DFT results

Q: What does HSE06, as a correction to r2SCAN give for the Ba1 Mg1 O8 Si2 Sr2 (01-11) surface (P-3m1, no. 164) (remark: about 2.3 eV more on a face of like energy)?
A: The E_vac − E_VBM (HSE06) is 4.88 eV and the HSE06 electron affinity is -1.78 eV.

Q: What does r2SCAN give for the Ag1 Ca2 Ga1 (001) surface (Amm2, no. 38)?
A: The non-dissociative NH3 adsorption energy with the r2SCAN functional is -0.76 eV.

Task: estimate the r2SCANh result for Ag7 Cd4 Ge4 S16 Sn1 (P1, no. 1).
Answer: heat of formation -0.43 eV per atom

Q: What does r2SCAN+U give for Co1 Fe4 O8 Zn1 (R3m, no. 160)?
A: The maximum local moment m_max is 3.97 μB, the volume magnetization μ_0M is 1.01 T and the magnetic energy difference ΔE = E_other − E_FM (lowest-energy other order) is -124 meV per magnetic atom.
As measured, Co0.5Zn0.5Fe2O4 (alloy, Fd-3m) has a saturation moment per atom of 0.8286 μB (nanostructure, 4 K, VSM to 10 T).

Q: What does r2SCAN give for ScCoAl (Amm2)?
A: The average volume per atom is 15.5 A^3/atom.

Q: What does r2SCANh give for Ca23 O32 Ti4 Zn1 (Cmmm, no. 65)?
A: The average volume per atom is 13.7 A^3/atom.

Task: estimate the r2SCAN+rVV10 result for the Nb3 Sb2 Te5 (211) surface (I-43m, no. 217) (remark: may be polar).
Answer: surface energy per unit area 1.10 J/m^2

Task: estimate the r2SCAN result for LiRuSb (P4/nmm).
Answer: heat of formation -0.40 eV per atom